DFT results

PtRh3Al4 (Im-3m, #229) by LAK (remark: doubtful: it includes the strain energy of another functional's geometry) → heat of formation -1.07 eV/atom
C12H12N2Te2 (P-1, #2) by rVV10 → directionally averaged hole effective mass (harmonic mean) 1.107 m_0
RuFeCoGa (F-43m, #216) by RPA@PBEsol (remark: doubtful: it includes the strain energy of another functional's geometry) → heat of formation -0.22 eV/atom
PNO2F6 (C2/m, #12), (001) biaxial strain, ε = -2% by BLYP+D3(BJ) → elastic strain energy 1.724 meV per atom, mean biaxial stress (tension positive) -1.322 GPa
baddeleyite (ZrO2), sheared by +2.25% between the [100] and [010] axes by HSE06 hybrid DFT → calculated minimum direct band gap 5.342 eV, elastic strain energy 2.441 meV per atom, shear stress 2.960 GPa; vs measured: unstrained ZrO2 (monoclinic, P21/c): smallest direct gap 5.3 eV (electron energy loss spectroscopy)
ordered Sn2.5Si0.5C2 (Cm, #8), P = 8 GPa by r2SCAN meta-GGA → unit-cell edge length a 10.27 Å, b lattice parameter 3.422 Å, c-axis lattice parameter 9.610 Å, mass per unit volume 6.961 g/cm3, mean NN distance 2.014 Å, shortest Si–neighbor distance in the first coordination shell 2.733 Å
HfTi2N3 (C2/m, #12), (010) biaxial strain, ε = +0.5% by DFT (PBEsol) → atomic volume 10.2 Å^3/atom
NbRu3O8 (C2/m, #12), (001) biaxial strain, ε = -1% by r2SCAN meta-GGA → density of electronic states g(E) within roughly 0.4 eV on either side of the Fermi level 0.670 states/eV per atom, elastic strain energy 1.785 meV per atom, mean biaxial stress (tension positive) -2.339 GPa
CrCo (P4/mmm) by mBEEF → atomic volume 10.3 Å^3/atom
orthorhombic BeSiN2, (010) biaxial strain, ε = -1% by r2SCAN meta-GGA → electron band mass 0.47 m_0
1T-NbSe2 (P-3m1) by rev-vdW-DF2 → density of electronic states g(E) within roughly 0.2 eV on either side of the Fermi level 0.581 states/eV per atom, mean Fermi speed 4.810 10⁵ m/s
C14H16Cu2N8S4 (P-1, #2), P = 1.5 GPa by HLE16 → largest on-site spin moment 0.330 μ_B